formula & symmetry & system & functional & remark & result & experiment \\
\hline
ordered Sb2S1.5Se1.5 & Pm & -0.5% strain applied along the [010] axis & PBE+D3(BJ) & - & cell volume per atom 24.9 Å³ per atom & - \\
Sr2HfZrO6 & P4/mmm & at the lattice parameters of Ba2HfZrO6 & PBEsol & - & shear modulus (VRH average) 91.91 GPa; isotropic Young's modulus in the Voigt–Reuss–Hill (VRH) scheme 227.7 GPa; elastic stiffness constant C11 307.0 GPa; elastic stiffness constant C12 64.45 GPa; elastic stiffness constant C13 64.46 GPa & - \\
Sr2SbF & P4/mmm & - & PBEsol & - & bulk elastic modulus 41 GPa & - \\
Sr3ZrHf2O9 & P4/mmm & (110) biaxial strain, ε = -1.5% & r2SCAN & - & out-of-plane strain ε⊥ for the (110) orientation 1.059 % & - \\
Sc4GaAlAs6 & P3m1 & at the lattice parameters of In4GaAlAs6 & HSE03 & - & calculated smallest valence-to-conduction band gap at the same k-point 1.476 eV & - \\
Ta3WN4 & Imm2 & (010) biaxial strain, ε = +1% & r2SCAN & - & a-axis lattice constant 2.960 angstrom; b-axis length 11.46 angstrom; cell length c 5.108 angstrom; ρ 15.01 g/cc; average nearest-neighbour interatomic distance 2.221 angstrom; shortest Ta–neighbor distance in the first coordination shell 2.215 angstrom & - \\
Li4InVO6 & Cm & (001) biaxial strain, ε = +1% & PBE & - & E_strain 0.629 meV per atom; average of the two in-plane principal stresses (tension taken as positive) 0.806 GPa & - \\
Rh4PbAs & R-3m & - & PBEsol & - & cell volume per atom 17.1 Å³ per atom & - \\
ordered Ga0.75Al0.25P & R3m & - & vdW-DF-cx & - & calculated VBM–CBM gap 1.46 eV & - \\
ordered Sc0.5Al0.5N & P4/mmm & - & PBEsol & without LO-TO splitting & maximum zone-center phonon frequency (no LO-TO splitting) 631 cm^-1 & - \\
Ge2S2TeSe & - & sheet, in-plane strain: -1.6%, biaxial & LDA & doubtful & work function Φ 4.92 eV & - \\
ScSn2NbO6 & Amm2 & - & PBE & - & cell volume per atom 14.4 Å³ per atom & - \\
ordered Ge0.9Si0.1 & R3m & - & GFN1-xTB (tight binding) & - & shear modulus (VRH average) 34.11 GPa; isotropic Young's modulus in the Voigt–Reuss–Hill (VRH) scheme 87.80 GPa; elastic stiffness constant C11 118.6 GPa; elastic stiffness constant C12 46.98 GPa; elastic stiffness constant C13 41.12 GPa; elastic stiffness constant C33 122.4 GPa & - \\
GaSBr & Pmmn & -3.6% strain applied along the [010] axis & HSE06@PBE & - & calculated VBM–CBM gap 2.10 eV & - \\
TiO2 (titanium dioxide) & P42/nmc & - & HSE06 & - & calculated smallest valence-to-conduction band gap at the same k-point 4.099 eV & TiO2 (anatase, I41/amd): smallest direct gap 3.5 eV \\
Sc3GaO6 & R3 & at 5 GPa & LDA & - & calculated VBM–CBM gap 4.20 eV & - \\
Cs3TiF7 & P4/mbm & +2.4% (001) biaxial strain, out-of-plane dimension fixed & PBE & doubtful & directional harmonic mean hole mass ⟨1/mh*⟩⁻¹ 3.629 m_e & - \\
ZrTi3NbN5 & I4mm & (001) biaxial strain, ε = +1.2% & r2SCAN & - & mean density of states in a window of roughly ±0.2 eV centred on EF 0.398 states/eV per atom; E_strain 5.886 meV per atom; average of the two in-plane principal stresses (tension taken as positive) 7.558 GPa & - \\
rock-salt lanthanum arsenide & Fm-3m & +0.5% strain applied along the [111] axis & rSCAN & - & cell volume per atom 29.8 Å³ per atom & unstrained LaAs (Fm-3m): volume 28.72 Å³/atom (diffraction) \\
ZnSiO3 (zinc metasilicate) & C2/m & - & PBEsol & - & cell volume per atom 9.5 Å³ per atom & ZnSiO3 (C2/c): volume 11.05 Å³/atom (diffraction) \\
PbGe & F-43m & at the lattice parameters of SnGe & PBEsol & - & mean density of states in a window of roughly ±0.2 eV centred on EF 0.123 states/eV per atom & - \\
ZrSnTe4 & P-3m1 & - & r2SCAN+rVV10 & - & mean density of states in a window of roughly ±0.2 eV centred on EF 0.256 states/eV per atom & - \\
BaSrHf2O6 & P4/mmm & P4/mmm order with 33% unlike pairs & PBE & - & energy difference ΔE with respect to the Fm-3m ordered configuration -3.533 meV per atom & - \\
SnGe3S2Se2 & Pm & +1.6% biaxial strain in the (001) plane & rVV10 & - & E_strain 3.148 meV per atom; average of the two in-plane principal stresses (tension taken as positive) 1.217 GPa & - \\
NbMnCo3Cu3 & P-4m2 & - & PBE & doubtful & mean density of states in a window of roughly ±0.2 eV centred on EF 0.467 states/eV per atom; degree of spin polarisation around EF -35.30 % & - \\
FePdB & Ima2 & - & PBEsol & - & magnetization M 0.79 Bohr magnetons per atom & - \\
InAlPAs & R3m & strained +4.5% in shear between [1-100] and [0001] & PBEsol & - & calculated smallest valence-to-conduction band gap at the same k-point 0.537 eV & - \\
La2LuAlO6 & C2/m & -1.2% strain applied along the [010] axis & PET-OMat-S (machine-learned potential) & - & cell volume per atom 12.8 Å³ per atom & - \\
ordered Ge0.125Si0.875 & C2/m & (010) biaxial strain, ε = +1.5% & HSE06@PBE & - & calculated smallest valence-to-conduction band gap at the same k-point 1.137 eV & - \\
ZrVN2 & P-6m2 & at 7.5 GPa & PBEsol & - & mean density of states in a window of roughly ±0.2 eV centred on EF 0.467 states/eV per atom; average Fermi velocity 3.183 10⁵ m/s & - \\
Cs4AgInH8 & Cmmm & - & PET-OMAD-S (machine-learned potential) & - & softest optical mode frequency at q = 0 (negative if unstable) -310.8 cm^-1 & - \\
GaAl5P3As3 & P3m1 & - & PBEsol & - & directional harmonic mean hole mass ⟨1/mh*⟩⁻¹ 0.287 m_e; shear modulus (VRH average) 43.28 GPa; isotropic Young's modulus in the Voigt–Reuss–Hill (VRH) scheme 109.7 GPa; elastic stiffness constant C11 144.5 GPa; elastic stiffness constant C12 49.83 GPa & - \\